Simulation summary

GGA-PBEsol gives NaN3 (R-3m) (at 2.5 GPa) a calculated VBM–CBM gap of 3.9 eV.
PET-MAD-S 1.6 (machine-learned potential) gives tetragonal W₂RhAl₅ (P4/mmm, #123) a shear modulus (VRH average) of 79.67 GPa, a Young's modulus (Voigt–Reuss–Hill average) of 206.0 GPa, a stiffness matrix element C11 of 252.5 GPa, a stiffness matrix element C12 of 154.3 GPa, a stiffness matrix element C13 of 95.82 GPa and a stiffness matrix element C33 of 295.8 GPa.
MS2 predicts that B2 MgAg (Pm-3m, #221) has a calculated VBM–CBM gap of 0.0 eV. In experiments on it, the band gap is 0 eV (metallic, no gap).
GGA-PBEsol predicts that 1T-PdTe₂ (under 1 GPa) has a calculated VBM–CBM gap of 0.0 eV. In experiments on PdTe2 (P-3m1) at ambient pressure, the band gap is 0 eV (a metal, no gap).
LDA predicts that BAsO4 (I-4) (on the lattice of BPO4) has a conduction-band effective mass of 0.64 m_0.
GGA-PBEsol gives zinc-blende BeSe a stiffness matrix element C44 of 66.97 GPa, a Poisson's ratio νH in the Hill approximation of 0.225, a vL (polycrystal) of 5.916 km s⁻¹, a vt (polycrystal) of 3.526 km s⁻¹ and an elastic Debye temperature θD of 452.6 K.
BLYP predicts that alpha-AlF₃ ((0001) plane strained biaxially by -3%) has a strain energy Es of 4.227 meV atom⁻¹ and an average of the two in-plane principal stresses (tension taken as positive) of -1.821 GPa.
r²SCAN predicts that body-centered cubic Nb (under 6 GPa) has a mean density of states in a window of roughly ±0.2 eV centred on EF of 1.409 states/eV per atom, a Fermi-surface average of vF of 6.034 10⁵ m/s, a directionally averaged bare plasma frequency of 9.553 eV and a ⟨ρλ⟩ (orientational average) of 3.875 10⁻¹⁶ Ω m². When Nb (Im-3m) at ambient pressure is measured, the plasma energy is 7.91 eV (from infrared Drude fit, optical) and the product of resistivity and mean free path is 3.7 10⁻¹⁶ Ω m² (the empirical constant of Goodman and Kuhn).